At the r2SCAN+D4 level, A15 GaV3 shows a lattice constant a of 4.800 Å. Experiment gives GaV3 (Pm-3n) a = 4.82 Å (A15).

At the GGA-PBEsol level, GdSi in No. 62 shows a lattice constant a of 7.918 Å, a lattice constant b of 3.828 Å and a lattice constant c of 5.698 Å. Experimentally, it has a = 7.973, b = 3.858, c = 5.753 Å (diffraction, on the paper's own axes).

At the HSE06+D3 level, zinc-blende AlP shows an isotropic shear modulus of 51.4 GPa, an isotropic Young's modulus of 131 GPa, an isotropic Poisson's ratio of 0.274, an elastic constant C11 of 143 GPa, an elastic constant C12 of 73.9 GPa and an elastic constant C13 of 73.9 GPa.

According to r2SCAN+D4, CrO6Sc3 in No. 148 has a formation energy of -3.57 eV/atom.

According to r2SCAN0, chalcopyrite AlCuSe2 has a formation energy of -0.91 eV/atom.

At the LAK level, AlC3Nb4 MAX phase shows an isotropic shear modulus of 151 GPa, an isotropic Young's modulus of 368 GPa, an isotropic Poisson's ratio of 0.219, an elastic constant C11 of 430 GPa, an elastic constant C12 of 124 GPa and an elastic constant C13 of 128 GPa. Measurements on it find a shear modulus of 127 GPa (413 MAX phase), a Young's modulus of 306 GPa and a Poisson's ratio of 0.2 (413 MAX phase).

At the revPBE level, orthorhombic Al2O12W3 shows an isotropic shear modulus of 39.6 GPa, an isotropic Young's modulus of 99.6 GPa, an isotropic Poisson's ratio of 0.258, an elastic constant C11 of 100 GPa, an elastic constant C12 of 32.7 GPa and an elastic constant C13 of 37.1 GPa.

At the optB86b-vdW level, Na3VB6O13 in P212121 shows a lattice constant a of 7.670 Å, a lattice constant b of 10.218 Å and a lattice constant c of 12.444 Å. Experimentally, Na3VB6O13 (P212121) has a = 7.736, b = 10.188, c = 12.57 Å (273 K, diffraction, on the paper's own axes).

According to r²SCAN, cerussite (CO3Pb) has a cohesive energy of 5.26 eV per atom. Experiment gives it a cohesive energy of 2358.3 kJ/mol (298 K).

According to r2SCAN0, Ba2BiFeS5 in No. 62 has a calculated band gap of 3.32 eV. Experiment gives it a band gap of 1.28 eV (orthorhombic Pnma, powder, UV-vis-NIR absorption).

According to HSE, NaH in Fm-3m has a volume of 13.9 Å³/atom. In experiments on it, the volume is 14.53 Å³/atom (diffraction).

At the AM05 level, MnPS3 in No. 12 (remark: it relaxed far from the starting structure) shows a volume of 31.0 Å³/atom.

According to AM05, cubic O3Sc2 in No. 206 has a bulk modulus of 176 GPa. Experimentally, O3Sc2 (Ia-3) has a bulk modulus of 154 GPa.

According to OFR2, chalcopyrite CuGaS2 has a formation energy of -0.63 eV/atom.

At the r2SCAN+rVV10 level, Tl in P63/mmc shows a volume of 29.0 Å³/atom. Experimentally, Tl (P63/mmc) has a volume of 28.57 Å³/atom (297 K, diffraction).

According to r2SCAN0, rock-salt TaC in Fm-3m has a formation energy of -0.75 eV/atom. In the lab, TaC (Fm-3m) shows a formation enthalpy of -144.1 kJ/mol (compiled thermochemical value).

At the PET-OMat (a learned potential that was trained on PBE), at its own relaxed structure and not DFT's level, Heusler HfRu2Sn in No. 225 shows a volume of 16.7 Å³/atom.

According to rVV10, Cs2HgS8Sn3 in No. 19 has a lattice constant a of 7.726 Å, a lattice constant b of 12.128 Å and a lattice constant c of 18.226 Å. As measured, it has a = 7.667, b = 12.341, c = 17.901 Å (293 K, diffraction, on the paper's own axes).

According to LAK, alpha-MoO3 in No. 62 has a calculated band gap of 2.80 eV. When MoO3 (Pnma) is measured, the band gap is 3.0 eV (orthorhombic layered).

At the SCAN level, Ba2Cu4O8Y in No. 65 (remark: in its own antiferromagnetic order) shows a net magnetic moment of 0.00 μB/atom.

According to vdW-DF-cx, LiFePO4 in Pnma (remark: in its own antiferromagnetic order) has a net magnetic moment of 0.00 μB/atom. Experiment gives LiFePO4 (Pnma) a saturation moment per atom of 0.6286 μB (orthorhombic olivine, single crystal, in a saturating field, 5 K, pulsed-field magnetization).

According to r2SCAN+rVV10, AlB2-type B2Cr has an isotropic shear modulus of 202 GPa, an isotropic Young's modulus of 469 GPa, an isotropic Poisson's ratio of 0.163, an elastic constant C11 of 625 GPa, an elastic constant C12 of 92.3 GPa and an elastic constant C13 of 72.2 GPa. Experiment gives it a shear modulus of 175 GPa (single crystal, 300 K, rectangular parallelepiped resonance), a Young's modulus of 540 GPa, a Poisson's ratio of 0.206 (single crystal, 300 K, rectangular parallelepiped resonance), a C11 of 583.7 GPa (single crystal, 300 K, rectangular parallelepiped resonance), a C12 of 117.3 GPa (single crystal, 300 K, rectangular parallelepiped resonance) and a C13 of 119.7 GPa (single crystal, 300 K, rectangular parallelepiped resonance).

According to HSE, α-Cl6W has a lattice constant a of 6.837 Å and a lattice constant c of 18.104 Å. When it is measured, a = 6.088, c = 16.68 Å (α).

At the G₀W₀@HSE06 level, H3KO6Se2 in No. 60 (on the r2SCAN+rVV10 structure) shows a calculated least direct gap of 8.02 eV. Experiment gives it an optical gap of 4.88 eV (single crystal, 293 K, optical absorption edge).